Formula; Space group; Case; measured; Functional; Remark; Result
defect chalcopyrite ZnGa2Se4; I-4; +1.5% shear strain between [110] and [001]; -; PET-OMat-S (machine-learned potential); -; "E_strain 0.555 meV/atom; shear component of the stress tensor 0.484 GPa"
WMoS2Se2; P-6m2; -; -; rev-vdW-DF2; -; "hole eff. mass (directional harmonic avg.) 0.808 m₀; Hill shear modulus 39.14 GPa; Hill-averaged Young's modulus 94.68 GPa; c11 209.1 GPa; c12 47.07 GPa"
Sn₃Si₂GeS₁₂; #1; -; -; SevenNet-0 (machine-learned potential); -; "Hill shear modulus 11.05 GPa; Hill-averaged Young's modulus 28.23 GPa; Hill-averaged Poisson ratio 0.278; polycrystalline longitudinal elastic wave velocity vl 3.394 km/s; transverse elastic wave velocity in the polycrystal 1.883 km/s; Debye temperature from elastic constants 211.5 K"
ScInO₃; #140; -; -; PET-OMat-S (machine-learned potential); -; mean atomic volume 13 Å³/atom
Au2In2SeS3; C2; -; -; r2SCAN; -; me* 0.51 m₀
Rb₂S₃; #36; (100) biaxial strain, ε = +1%; -; GLLB-SC; -; hole eff. mass (directional harmonic avg.) 4.668 m₀
TaNbMo₂Se₈; -; 2D slab; -; r2SCAN; -; workfunction 5.6 eV
Tl₄Au₆S₅; #157; -; -; PW91; -; computed min. direct gap 1.261 eV
ordered NiGe₀.₅Si₀.₅; #31; [001] axis strained uniaxially by -0.75%; -; PET-MAD-S 1.6 (machine-learned potential); -; "E_strain 0.236 meV/atom; stress along the uniaxial loading direction (positive for tension) -0.818 GPa"
orthorhombic Bi₂Se₃; #62; -; "a = 11.83, b = 4.09, c = 11.62 Å (diffraction, on the paper's own axes); Bi2Se3 (R-3m): density = 7500 kg/m³"; PBE; -; "lattice parameter a 12.63 Å; unit-cell edge length b 4.161 Å; lattice constant c 11.60 Å; crystal density 7.137 g/cm^3; average distance from each atom to its closest neighbor 2.798 Å"
Hf₂NbTiO₈; #111; -; -; LDA; doubtful; near-Fermi-level density of states (DOS, window half-width ≈ 0.4 eV) 0.370 states/eV per atom
La₂Ti₂O₇; #36; (001) biaxial strain, ε = -2.25%; -; rev-vdW-DF2; -; "hole eff. mass (directional harmonic avg.) 2.448 m₀; E_strain 10.43 meV/atom; average in-plane normal stress (+ tensile, − compressive) -5.891 GPa"
HgZnSSe; #160; [0001] axis strained uniaxially by +2%; -; PBEsol; -; "lattice parameter a 4.047 Å; lattice constant c 20.35 Å; crystal density 6.505 g/cm^3; average distance from each atom to its closest neighbor 2.414 Å; distance from selenium to the closest atom in its first coordination shell 2.475 Å; distance from selenium to the furthest atom in its first coordination sphere 2.644 Å"
Co3Ni3Cd2N2; Pmmm; -; -; LDA; -; magnetization M 0.2 μB/atom
tetrataenite (NiFe); -; [100] axis strained uniaxially by +0.5%; unstrained Fe0.5Ni0.5 (alloy, Fm-3m): saturation moment per atom = 1.56 μB (single crystal, 300 K, disordered, volume magnetization); TPSS; -; magnetization M 1.6 μB/atom
ordered Sn₀.₂₅Si₀.₇₅O₂; #71; (010) biaxial strain, ε = -3%; -; PBEsol; -; "minimum optical phonon frequency ω_min at the Γ point (imaginary modes negative) 150.9 1/cm; ε∞ (isotropic average) 3.611; orientationally averaged refractive index in the long-wavelength limit 1.900"
CrVS₄; #187; +1.5% biaxial strain parallel to (0001), zero out-of-plane strain; -; rev-vdW-DF2; -; magnetization M 0.1 μB/atom
Cd₃SeTe₂; #119; [100] axis strained uniaxially by -3.6%; -; PET-OMAD-S (machine-learned potential); -; mean atomic volume 32 Å³/atom
vacancy-ordered double perovskite K₂TiCl₆; #225; -; volume = 26.08 Å³/atom (diffraction); MACE-MPA-0 (machine-learned potential); -; mean atomic volume 29 Å³/atom
CaCuV₄O₁₂; #2; -; -; LDA; doubtful: it includes the strain energy of another functional's geometry; ΔHf -2.4 eV/atom
Mg₂SnGeO₆; #146; -; -; SevenNet-l3i5 (machine-learned potential); without LO-TO splitting; highest Γ-point phonon frequency 637 1/cm
Ta₅TiC₃Si₃; #8; -; -; PET-OMAD-S (machine-learned potential); -; bulk modulus 198 GPa
WTaSe₃Te; #156; [112̄0] axis strained uniaxially by -2.4%; -; LDA; -; "near-Fermi-level density of states (DOS, window half-width ≈ 0.2 eV) 0.679 states/eV per atom; E_strain 4.495 meV/atom; stress along the uniaxial loading direction (positive for tension) -2.305 GPa"
BaSrFeBiO6; F-43m; -; -; PBEsol; not the ground state; mean atomic volume 14 Å³/atom
AgInTe₂; #115; P = 1.5 GPa; -; PET-MAD-S 1.6 (machine-learned potential); -; minimum optical phonon frequency ω_min at the Γ point (imaginary modes negative) 28.06 1/cm
PdNi₆Cu₂Sn₃; #164; (0001) biaxial strain, ε = -3%; -; PBEsol; -; "near-Fermi-level density of states (DOS, window half-width ≈ 0.4 eV) 0.535 states/eV per atom; E_strain 26.68 meV/atom; average in-plane normal stress (+ tensile, − compressive) -11.24 GPa"
SnSi₂; #156; -; -; PBEsol; -; bulk modulus 69 GPa
Ge₃C₅; #215; at the lattice parameters of Si₃C₅; -; PBEsol; -; minimum optical phonon frequency ω_min at the Γ point (imaginary modes negative) 226.3 1/cm
TaNbO₅; #6; (001) biaxial strain, ε = -0.8%; -; PBE; -; computed band gap 2.0 eV
PtPdSi₂; #31; (010) biaxial strain, ε = +1%; -; LDA; -; "near-Fermi-level density of states (DOS, window half-width ≈ 0.2 eV) 0.255 states/eV per atom; E_strain 2.821 meV/atom; average in-plane normal stress (+ tensile, − compressive) 3.126 GPa"
TiTaCN; #160; -; -; MACE-MPA-0 (machine-learned potential); -; mean atomic volume 10 Å³/atom
MnFePtCo5; Pmmm; -2% uniaxial strain along [010]; -; PBE; -; "distance from platinum to the furthest atom in its first coordination sphere 2.619 Å; mean strain normal to the load axis 0.643 %"